Simulation summary

- Nb18Ta9B36S in Imm2, no spin: r²SCAN formation energy -0.68 eV atom⁻¹
- Al2CuV in P4/mmm: r²SCAN formation energy -0.31 eV atom⁻¹
- Ag4Ta7AsF48 in P1: r2SCAN+D4 formation energy -2.95 eV atom⁻¹
- Ag2BeSiSe4 in I-4: HSE formation energy -0.51 eV atom⁻¹
- Co3Cu9B8O24 in P1: r2SCAN+U formation energy -1.71 eV atom⁻¹
- Ti16Hf16C32N in Cm, no spin: r²SCAN formation energy -0.97 eV atom⁻¹
- SnLuO in P4/nmm: r²SCAN formation energy -2.30 eV atom⁻¹
- Nb6PbTe8 in P-3: r2SCAN+rVV10 formation energy -0.51 eV atom⁻¹
- PaAs in Fm-3m: r2SCAN+rVV10 formation energy -1.19 eV atom⁻¹
- Ru6U2B in Fm-3m: r²SCAN formation energy -0.46 eV atom⁻¹
- Zn7CaO8 in P3m1: r2SCAN+rVV10 formation energy -1.82 eV atom⁻¹
- Ga4Ca in I4/mmm: r²SCAN formation energy -0.42 eV atom⁻¹
- PbGeTeO6 in P312: r2SCAN+rVV10 formation energy -1.50 eV atom⁻¹
- Ca3Si4 in Immm: r²SCAN formation energy -0.51 eV atom⁻¹ [measured: Ca3Si4 (P63/m): formation enthalpy -284.2 kJ/mol (powder, 298 K, Knudsen effusion mass spectrometry and microbalance)]
- La3Ba2Si7 in P-62m: r²SCAN formation energy -0.67 eV atom⁻¹
- AlPt6La2 in P-3m1: r²SCAN formation energy -1.11 eV atom⁻¹
- Ir7Tb4Ge6 in Im-3m: r²SCAN formation energy -0.95 eV atom⁻¹
- Cu16Ni47Mg in I4/mmm: r²SCAN formation energy 0.05 eV atom⁻¹
- CuNi2O4 in P-1: r²SCAN formation energy -0.93 eV atom⁻¹
- MoW7Zr24N48 in Cm: r²SCAN formation energy -1.41 eV atom⁻¹
- Ag3CsS2 in C2/m: r²SCAN formation energy -0.51 eV atom⁻¹
- W2NbTaB4 in Pmm2: r²SCAN formation energy -0.64 eV atom⁻¹
- Bi4TeS5 in P21/m: r2SCAN+rVV10 formation energy -0.40 eV atom⁻¹
- Zn8Ge8Te8SO47 in P1: r2SCANh formation energy -1.39 eV atom⁻¹
- SnCd2Rh3 in Cmmm: r²SCAN formation energy -0.35 eV atom⁻¹
- NaGaGeS4 in P21/c: r2SCAN+rVV10 formation energy -0.80 eV atom⁻¹
- ZrSiS in P4/nmm: GGA-PBEsol formation energy -1.34 eV atom⁻¹
- CaRhO3 in Cmcm: r²SCAN formation energy -1.93 eV atom⁻¹
- ZrCa4N4 in P-1: r2SCAN+rVV10 formation energy -1.37 eV atom⁻¹
- pyrochlore Zr2Tb2O7: r²SCAN formation energy -3.80 eV atom⁻¹
- WIr7N16 in P1: r²SCAN formation energy 0.31 eV atom⁻¹
- Zn3HgTe4 in I-42m: r2SCAN+rVV10 formation energy -0.44 eV atom⁻¹